First-principles data

Task: estimate the optPBE-vdW result for intermetallic Fe3Zn (space group Fm-3m).
Answer: cell volume per atom 12.2 Å^3/atom

Task: estimate the SevenNet-l3i5 (machine-learned potential) result for the sodium tungsten oxide Na4WO5 (space group I4).
Answer: cell volume per atom 13.4 Å^3/atom

Task: estimate the r2SCAN result for Tl3SeO4F (space group I4/mcm) (+2.4% uniaxial strain along [001]).
Answer: cell volume per atom 18.8 Å^3/atom

Q: What does PBEsol give for intermetallic VAu (space group P4/mmm)?
A: The cell volume per atom is 14.8 Å^3/atom.

Task: estimate the PBEsol result for the vanadium gallium oxide V3GaO8 (space group Cm) (antiferromagnetic order between adjacent (010) planes).
Answer: cell volume per atom 11.2 Å^3/atom

Q: What does PBEsol give for intermetallic PdAu6In (space group I4/mmm)?
A: The cell volume per atom is 17.0 Å^3/atom.

In the lab, C8H4N2 (P21/c) shows a volume of 11.77 Å³/atom (293 K, diffraction).
Q: What does r²SCAN+D3(BJ) give for C8H4N2 (space group P21/c)?
A: The cell volume per atom is 11.0 Å^3/atom.

Q: What does PBEsol give for the barium magnesium copper phosphide BaMgCu2P2 (space group P-3m1) (+1.5% biaxial strain parallel to (10-10))?
A: The cell volume per atom is 18.5 Å^3/atom.

In experiments on C3H6N8 (P-1) at ambient pressure, the volume is 8.57 Å³/atom (150 K, diffraction).
Q: What does r²SCAN+D3(BJ) give for C3H6N8 (space group P-1) (pressure: 2 GPa)?
A: The cell volume per atom is 7.7 Å^3/atom.

Q: What does optB88-vdW give for intermetallic Sc4Pd3Zn (space group P4/mmm)?
A: The cell volume per atom is 18.0 Å^3/atom.

Q: What does PBEsol give for the cadmium nitride Cd3N2 (space group C2/m)?
A: The cell volume per atom is 15.0 Å^3/atom.

Task: estimate the MACE-MPA-0 (machine-learned potential) result for the lead tin oxide Pb2SnO4 (space group I4/mmm) (pressure: 12 GPa).
Answer: cell volume per atom 14.4 Å^3/atom

As measured, LaP (Fm-3m) has a volume of 27.34 Å³/atom (diffraction).
Q: What does r2SCAN give for LaP (space group Pm-3m)?
A: The cell volume per atom is 24.3 Å^3/atom.

Task: estimate the rev-vdW-DF2 result for AgTe2O5 (space group C2/c) (+1.6% biaxial strain parallel to (001)).
Answer: cell volume per atom 15.4 Å^3/atom

Task: estimate the HSE06 result for the titanium bismuth antimonide TiBi2Sb (space group Cmc21).
Answer: cell volume per atom 24.8 Å^3/atom

Q: What does BLYP give for PbGe3 (space group P-4m2) (-0.5% biaxial strain in the (110) plane)?
A: The cell volume per atom is 30.9 Å^3/atom.

Task: estimate the PBEsol result for HfW4Si3C8 (space group P3m1).
Answer: cell volume per atom 12.1 Å^3/atom

Q: What does PBEsol give for Y2ErZn6Al6 (space group Fmmm)?
A: The cell volume per atom is 17.9 Å^3/atom.

Q: What does r²SCAN+rVV10 give for Sb4SSeTe4 (space group R3m)?
A: The cell volume per atom is 30.3 Å^3/atom.

Q: What does r2SCAN give for In2RuAlO6 (space group R-3)?
A: The cell volume per atom is 10.9 Å^3/atom.

Q: What does PET-OMat-S (machine-learned potential) give for intermetallic Pt2Pd3Cu (space group P4/mmm) (+1.6% [100] uniaxial strain)?
A: The cell volume per atom is 14.8 Å^3/atom.

Q: What does r²SCAN+D3(BJ) give for VPtSe3Te (space group Cm) (+2% biaxial strain parallel to (100))?
A: The cell volume per atom is 22.4 Å^3/atom.

Task: estimate the r²SCAN+D3(BJ) result for CAl4Cl6O (space group R3m) (pressure: 1 GPa).
Answer: cell volume per atom 24.5 Å^3/atom

Q: What does r2SCAN give for intermetallic CrFe5Zn2 (space group I4/mmm) (remark: doubtful: it relaxed to a cell whose proportions differ from the given one's by over 8%)?
A: The cell volume per atom is 12.4 Å^3/atom.